{"formula": "CsCl-type TiRh", "xc": "r2SCAN meta-GGA", "volume [Å3/atom]": 14.8, "experimental value": "TiRh (P4/mmm): volume 14.60 Å³/atom (diffraction)"}
{"formula": "PaScC2", "sg": "I41/amd", "xc": "r2SCAN meta-GGA", "formation energy from the elements [eV atom⁻¹]": -0.62}
{"formula": "RbIn4I5", "sg": "P4/mmm", "xc": "r2SCAN+rVV10", "calculated E_gap [eV]": 1.36}
{"formula": "rhombohedral LaFeO3", "sg": "R-3c", "xc": "HSE06 hybrid DFT", "calculated E_gap [eV]": 3.73}
{"formula": "Ra9Pr4W11O48", "sg": "P1", "xc": "r2SCAN meta-GGA", "B0 [GPa]": 67}
{"formula": "GdB4", "sg": "P4/mbm", "xc": "r2SCAN meta-GGA", "mass per unit volume [g/cm3]": 6.47, "cohesion energy [eV atom⁻¹]": 6.40, "density of states at the Fermi level [per eV per atom]": 0.10, "experimental value": "density 6.444 g/cm³ (X-ray density)"}
{"formula": "Rb2TlLuF6", "sg": "P-1", "xc": "HSE06 hybrid DFT", "magnetic moment per atom [μ_B/atom]": 0.00}
{"formula": "rhombohedral La2NiMnO6", "xc": "DFT (PBE)", "volume [Å3/atom]": 11.8}
{"formula": "Hf6CoSb2", "sg": "P-62m", "xc": "r2SCAN meta-GGA", "volume [Å3/atom]": 20.4}
{"formula": "Si3P4", "sg": "I-42m", "case": "spin polarisation off", "xc": "r2SCAN meta-GGA", "volume [Å3/atom]": 19.1}
{"formula": "SrNi2Ge", "sg": "P63/mmc", "xc": "PBEsol+DMFT at 600 K with a fixed double counting, paramagnetic", "energy gap from paramagnetic DMFT [eV]": 0.0, "mass renormalisation factor within DMFT": 1.2, "γ_DMFT per f.u. [mJ/(mol K²)]": 6.6, "largest equal-time local moment ⟨m_z²⟩^(1/2) from dynamical mean-field theory (DMFT) [μ_B]": 0.94, "maximum single-axis long-lived local moment of the paramagnetic phase from DMFT [μ_B]": 0.1}
{"formula": "PbHgF8", "sg": "C2/m", "xc": "HSE06 hybrid DFT", "calculated E_gap [eV]": 3.82}
{"formula": "MnTiF6", "sg": "R-3", "xc": "r2SCAN+U", "magnetic moment per atom [μ_B/atom]": 0.00}
{"formula": "MnB2O4", "sg": "C2/c", "case": "double counting: following, kelvin: 600", "xc": "PBEsol+DMFT at 600 K", "DMFT magnetic-ion character of the band-edge states (lesser of the two edge values, 0 if there is no gap or a broad band defines it) [%]": 66, "site-averaged persistent magnetic moment μ_Mn in DMFT [μ_B]": 4.9}
{"formula": "PdI2Br", "sg": "Fddd", "xc": "HSE06 hybrid DFT", "calculated minimum direct energy gap [eV]": 0.55}
{"formula": "RbFeO(SO4)", "sg": "P21", "xc": "r2SCAN meta-GGA", "formation energy from the elements [eV atom⁻¹]": -1.76}